Calculated properties

[DFT (PBEsol)] Co3Fe2Mn5 (space group P4/mmm, no. 123), -1% biaxial strain in the (100) plane: volume = 11 Å³ per atom
[DFT-LDA] C12H12S4 (space group P21/c, no. 14): volume = 9 Å³ per atom [observed: volume = 10.66 Å³/atom (296 K, diffraction)]
[DFT (PBEsol)] V2CoNi3 (space group P4/mmm): volume = 11 Å³ per atom
[r2SCAN meta-GGA] RuCoNiAl3 (space group P-3m1), P-3m1 order with 0% unlike pairs: volume = 12 Å³ per atom